OsCl4 (Cmmm) | r2SCAN+rVV10 | volume: 23 Å³ per atom
Cr2S3 (chromic sulfide) (Fddd) | PBE | volume: 18 Å³ per atom
As1 Cs1 Ni1 (Pnma) | r2SCAN | volume: 31 Å³ per atom
Eu2 P3 Zn2 (C2/m) | PBE | volume: 21 Å³ per atom [observed: volume 21.38 Å³/atom (200 K, diffraction)]
As1 Cs1 Hg1 S4 (I-4) | r2SCAN+rVV10 | energy of formation: -0.5 eV per atom
LiTiCu2 (Fm-3m) | r2SCAN | net moment: 0.0 μB per atom
Li2SrSiS4 (I-42m) | r2SCAN+rVV10 | volume: 20 Å³ per atom
Mn5 Ni1 Pd1 Rh1 (Immm) | r2SCAN | energy of formation: -0.3 eV per atom
L21 Co2CrSi | PBE | net moment: 1.0 μB per atom
B2 Ir2 Ru1 (P-6m2) | r2SCAN | density: 14.79 g/cm³ | cohesive energy: 6.79 eV/atom | states at Fermi level: 0.44 per eV per atom
Na1 Ni2 O6 Sc1 (P2_1/m) | PBE | density: 4.94 g/cm³ | energy above competing phases: 143 meV/atom | cohesive energy: 4.81 eV/atom
Ag2S (disilver sulfide) (Cmcm) | r2SCAN+D4 | energy of formation: -0.1 eV per atom [observed: Ag2S (α): formation enthalpy -32.59 kJ/mol (298.15 K)]
VO2F (P31) | r2SCAN+U | density: 3.53 g/cm³ | energy above competing phases: -13 meV/atom
B1 Ca3 N3 (P4/mmm) | r2SCAN | density: 2.82 g/cm³ | cohesive energy: 5.10 eV/atom
Cl2 Cr1 I1 Tl1 (P4mm) | r2SCAN | volume: 29 Å³ per atom
Cs5 I3 Se1 (P6_3/mcm) | r2SCAN+rVV10 | density: 3.93 g/cm³ | energy above competing phases: 87 meV/atom | cohesive energy: 2.77 eV/atom
Co3 Ge1 S2 Sn1 (R-3m) | r2SCAN | largest atomic moment: 0.42 μB | magnetisation: 0.12 T | size of the spin polarisation at Fermi level: 100 % | lead of parallel spins over the best other order: 25 meV per magnetic atom
Rb2CuCl4 (rubidium tetrachlorocuprate(II)) (Cmce) | r2SCAN | net moment: 0.1 μB per atom
Cr2 K1 O8 Si2 (C2/m) | r2SCAN | density: 4.22 g/cm³ | energy above competing phases: 98 meV/atom | cohesive energy: 5.62 eV/atom | states at Fermi level: 0.25 per eV per atom
I6 Tc1 Tl2 (Fm-3m) | r2SCAN+rVV10 | calculated band gap: 0.8 eV
zinc blende manganese monoselenide | r2SCAN+rVV10 | largest atomic moment: 4.23 μB | magnetisation: 0.00 T | lead of parallel spins over the best other order: -149 meV per magnetic atom
Ca1 F3 Li1 (R3c) | r2SCAN+rVV10 | net moment: 0.0 μB per atom
Ca1 O4 Sr1 Ti1 (Aem2) | r2SCAN | volume: 13 Å³ per atom
Au3 Cs1 P1 Sb1 (R3m) | HSE06 | calculated band gap: 1.7 eV
LuN (Fm-3m) | r2SCAN | density: 11.81 g/cm³ | cohesive energy: 6.63 eV/atom [observed: density 11.6 g/cm³ (cubic, 298 K)]
NdSeCl (Pnma) | PBE (remark: 4f moments left out) | net moment: 0.0 μB per atom
Ni2O3 (nickelic oxide) (R-3c) | r2SCAN+U | lead of parallel spins over the best other order: 35.6 meV per magnetic atom
I2 Ir3 Te6 (R-3) | r2SCAN | net moment: 0.0 μB per atom
Sb1 Sm1 Zr1 (I4/mmm) | r2SCAN (remark: 4f moments left out; the magnetic order is undecided) | largest atomic moment: 0.13 μB | magnetisation: 0.08 T | size of the spin polarisation at Fermi level: 22 % | lead of parallel spins over the best other order: 1 meV per magnetic atom
K1 Na1 O4 S1 (I-4) | HSE06 | energy of formation: -1.9 eV per atom
KSc2InS4 (P2/m) | HSEsol | calculated band gap: 1.3 eV
reidite-type hafnium(IV) silicate | r2SCAN | electronic permittivity by r2SCAN: 4.02 [observed: HfSiO4 (phase not stated): electronic permittivity 3.8]